{"formula": "TiNb2Mn", "sg": "Immm", "xc": "MACE-MPA-0 (machine-learned potential)", "V/N [A^3/atom]": 15.8}
{"formula": "SnPdLa", "sg": "P6̄2m", "case": "+1.5% [112̄0] uniaxial strain", "xc": "WC", "near-Fermi-level density of states (DOS, window half-width ≈ 0.2 eV) [states/eV per atom]": 0.301}
{"formula": "Zn5SeTe4", "sg": "I-4m2", "xc": "r²SCAN", "calculated smallest valence-to-conduction band gap at the same k-point [eV]": 1.640}
{"formula": "AgAu₅", "sg": "P2/m", "xc": "HSE", "V/N [A^3/atom]": 17.6}
{"formula": "Hf2SSeTe2", "sg": "P3m1", "xc": "optB88-vdW", "V/N [A^3/atom]": 27.9}
{"formula": "VAlO₄", "sg": "F4̄3m", "case": "(001)-plane biaxial strain: -1%", "xc": "DD-RSH-CAM", "calculated band-gap energy [eV]": 8.22}
{"formula": "NbWS₂Se₂", "sg": "P6̄m2", "xc": "rVV10", "near-Fermi-level density of states (DOS, window half-width ≈ 0.2 eV) [states/eV per atom]": 0.482, "isotropic shear modulus μ (Hill approximation) [GPa]": 27.79, "Hill-averaged Young's modulus [GPa]": 70.80, "elastic stiffness constant C11 [GPa]": 166.2, "elastic stiffness constant C12 [GPa]": 52.25, "elastic stiffness constant C13 [GPa]": 12.72}
{"formula": "L21 GaRu₂V", "xc": "DFT-LDA", "ΔH_f [eV/atom]": -0.45}
{"formula": "AlGa₂Y₂Sb₅", "sg": "R3m", "xc": "HSE", "ΔH_f [eV/atom]": -0.39}
{"formula": "BiNbO4", "sg": "C2/c", "case": "+2% biaxial strain in the (001) plane, other dimensions held", "measured": "unstrained BiNbO4 (Pnna): highest zone-centre phonon 894 cm⁻¹ (powder, Raman scattering at room temperature)", "xc": "HSE", "remark": "without LO-TO splitting", "ω_max(Γ) [1/cm]": 779}
{"formula": "TaNb5Mo4Rh2", "sg": "I4/mmm", "xc": "PET-MAD-S 1.6 (machine-learned potential)", "polycrystalline shear wave velocity [km s⁻¹]": 2.716, "Debye temperature Θ_D from the average sound velocity [K]": 355.5}
{"formula": "Cu₂RhMg₃", "sg": "P4/mmm", "xc": "DFT-LDA", "ΔH_f [eV/atom]": -0.22}
{"formula": "Al₂ZnPtCa", "sg": "I4mm", "xc": "r²SCAN-L", "V/N [A^3/atom]": 19.0}
{"formula": "Cs₂GeF₂Cl₄", "sg": "I4/mmm", "case": "at p = 3 GPa", "xc": "r²SCAN", "lattice parameter a [Å]": 6.613, "unit cell dimension c [Å]": 9.992, "theoretical density [g/cm3]": 3.939, "average nearest-neighbor distance [Å]": 2.370, "distance from fluorine to the closest atom in its first coordination shell [Å]": 1.814, "longest center-to-vertex distance in the F coordination polyhedron [Å]": 1.814}
{"formula": "CaAgSeCl", "sg": "R-3m", "xc": "mBJ", "hole effective mass (harmonic mean over directions) [m_e]": 1.106}
{"formula": "HgKRbTe", "sg": "F4̄3m", "xc": "r²SCAN", "average electron effective mass [m_e]": 0.39}
{"formula": "TiZrCl₅F", "sg": "I4mm", "xc": "vdW-DF-C09", "remark": "not the ground state; doubtful: it includes the strain energy of another functional's geometry", "ΔE_mix vs. Fm3̄m ZrTiF₆ and Fm3̄m ZrTiCl₆ [meV atom⁻¹]": 22.01}
{"formula": "SnZr₄PN₂", "sg": "P6̄m2", "xc": "r²SCAN", "calculated band-gap energy [eV]": 0.00}
{"formula": "zinc-blende GaAs", "sg": "F-43m", "case": "+2.25% shear strain between [001] and [110]", "xc": "HSE", "lowest optical-branch frequency at the BZ center (negative for an imaginary mode) [1/cm]": 264.2}
{"formula": "PbGe3Si", "sg": "Imm2", "case": "+1.5% uniaxial strain along [010]", "xc": "PET-MAD-S 1.6 (machine-learned potential)", "lowest optical-branch frequency at the BZ center (negative for an imaginary mode) [1/cm]": 33.06}
{"formula": "MnZr₃O", "sg": "Pm3̄m", "case": "-2% [110] uniaxial strain", "xc": "r²SCAN", "theoretical density [g/cm3]": 6.546, "average nearest-neighbor distance [Å]": 2.390, "distance from oxygen to the closest atom in its first coordination shell [Å]": 2.209, "longest center-to-vertex distance in the O coordination polyhedron [Å]": 2.240, "average Poisson strain [%]": 0.665}
{"formula": "V₂WC₂", "sg": "R3̄m", "xc": "r²SCAN", "V/N [A^3/atom]": 10.7}
{"formula": "Hf2GaSb3", "sg": "P-4m2", "case": "at 4.5 GPa", "xc": "HISS", "lowest optical-branch frequency at the BZ center (negative for an imaginary mode) [1/cm]": 85.63}
{"formula": "CuPd₂Zn", "sg": "Fm3̄m", "case": "(110)-plane biaxial strain: +1.6%", "xc": "HSE", "calculated band-gap energy [eV]": 0.00}